Simulation summary

CuCdAlS3 (No. 21); the study of doping limits (r2SCAN, against HSE06's band edges); p-type Fermi level limit above Ev: 0.33 eV; n-type Fermi-level pinning position below the conduction band edge: 0.69 eV; min(n-type doping limit below CBM, p-type doping limit above VBM): 0.33 eV
V2Ga5 (No. 127), elements: metals; r²SCAN; minimum swap energy ΔE_swap over pairs of unlike atoms: 2.69 eV
HgCd2SeS2 (No. 44); r2SCAN+rVV10; volume per atom: 26.3 Å^3/atom
silica (No. 72), Cr-on-Si substitution (CrSi); the study of a defect (r2SCAN, against HSE06's band edges); defect formation energy E_f (EF at midgap, most favorable chemical potentials): 1.42 eV
zirconium digermanide (No. 63), H interstitial defect (H(i)); r²SCAN; relaxation volume of one H interstitial: 4.7 Å³; net cell magnetic moment change ΔM for one added H atom: 0.00 Bohr magnetons
Sc3Te(010) slab (No. 63); r2SCAN+rVV10; work function Φ: 3.79 eV
Ba2MgAs2 (No. 72); r²SCAN; formation energy: -1.27 eV per atom
Sr4Ga3Si (No. 25); r²SCAN; formation energy: -0.50 eV per atom
CaCuN (P42/mmc), neutral N vacancy; r²SCAN; vacancy-induced change in total magnetic moment: 0.65 Bohr magnetons
Ba3ZnO4 (No. 62); r2SCAN+U, at the ground state's structure; estimated energy separation from the Ce³⁺ 5d state to the conduction band minimum: 0.58 eV
SrCa(O2)2 (P4/mmm); r²SCAN; theoretical bandgap energy: 3.47 eV
SrGaAlS4 (Fddd); HSE; theoretical minimum direct energy gap: 4.21 eV
Li2ZnSnTe4 (No. 121); r2SCAN+rVV10 (remark: with most of the surface rearranged); crystal elongation from the Wulff construction: 1; degree of flatness of the equilibrium particle shape: 1.01; percentage of total facet area from the dominant form in the equilibrium morphology: 37 %; Wulff-shape surface energy Σγ_hkl A_hkl/ΣA_hkl: 0.44 J m-2; energy of formation of a 5 nm nanocrystal: -0.527 eV per atom; Wulff crystal sphericity: 0.96
BaIn2O4 (No. 14), Br interstitial defect (Br(i)); the study of a defect in DD-RSH-CAM (with r2SCAN's lattice and size correction); donor level below the CBM (DD-RSH-CAM): 2.27 eV; DD-RSH-CAM acceptor transition level of the defect relative to the valence band maximum: 2.46 eV; distance of the deepest charge transition level from the closer band edge, calculated with DD-RSH-CAM: 1.64 eV
mattagamite (cobalt ditelluride); r²SCAN; density: 7.77 g cm⁻³; energy above the convex hull of competing phases: -34 meV atom⁻¹; cohesive energy Ec: 3.26 eV per atom; density of states at the Fermi level: 0.25 per eV per atom; vs experiment: density 8 g/cm³ (marcasite, from X-ray cell), cohesive energy 3.1 eV per atom (marcasite, atomization enthalpy at 298 K, emf cell)
spinel ZnGa2O4 (Fd-3m); r2SCAN+U+rVV10; formation energy: -2.10 eV per atom
Bi3GaNb12O36 (No. 8); r2SCANh; theoretical band gap including spin-orbit coupling: 3.61 eV; density: 5.94 g cm⁻³; energy above the convex hull of competing phases: 46 meV atom⁻¹
CdGa2GeO6 (No. 146); r²SCAN; magnetization M: 0.00 μB per atom
BaGdCl5 (No. 15); r²SCAN; volume per atom: 26.2 Å^3/atom
CuAl2-type Zr2Ni(111) slab, NSP calculation; r²SCAN; surface energy σ: 1.97 J m-2
Ca2In2S5 (No. 164); QSGW with the vertex; Eg (QSGW with vertex corrections): 2.44 eV; smallest direct gap in vertex-corrected quasiparticle self-consistent GW: 2.44 eV
Ba7TiN6 (No. 60); r2SCAN+rVV10; density: 5.90 g cm⁻³; energy above the convex hull of competing phases: 18 meV atom⁻¹; cohesive energy Ec: 4.47 eV per atom
BiGa7P8Se32 (No. 23); optB86b-vdW; density: 4.31 g cm⁻³
zincblende zinc sulfide(110) slab; r²SCAN; E_vac − E_VBM (semilocal DFT): 6.31 eV; E_vac − E_CBM (semilocal DFT): 3.61 eV; vs experiment: ionisation energy 7.5 eV ((110) face, photoemission), electron affinity 3.8 eV ((110) face, photoemission ionisation energy minus band gap)
ordered BeSn0.5Si0.5P2 (No. 82), Ag interstitial defect (Ag(i)); the study of a defect (r2SCAN, against HSE06's band edges); defect formation energy E_f (EF at midgap, most favorable chemical potentials): 2.75 eV; interstitial formation energy at mid-gap (elemental reference): 2.75 eV
Mn5Ge (No. 2); r²SCAN; density: 6.68 g cm⁻³; energy above the convex hull of competing phases: 60 meV atom⁻¹; cohesive energy Ec: 3.39 eV per atom; density of states at the Fermi level: 0.63 per eV per atom
ZrNbNi6 (No. 187); r²SCAN; minimum swap energy ΔE_swap over pairs of unlike atoms: -0.09 eV
pyrochlore erbium titanate; r2SCANh (remark: 4f levels left out); theoretical bandgap energy: 4.19 eV
Ba2UO2(PO4)2 (No. 12); r²SCAN; formation energy: -3.10 eV per atom
CaNi5B2(121) slab (No. 71), NSP calculation; r²SCAN; surface energy σ: 1.87 J m-2
PbMg7Zn24O32 (No. 1); r2SCANh; theoretical band gap including spin-orbit coupling: 2.10 eV; density: 5.34 g cm⁻³; energy above the convex hull of competing phases: 45 meV atom⁻¹
2H-niobium diselenide (No. 194); r2SCAN+rVV10; bulk modulus: 45 GPa; vs experiment: bulk modulus 41 GPa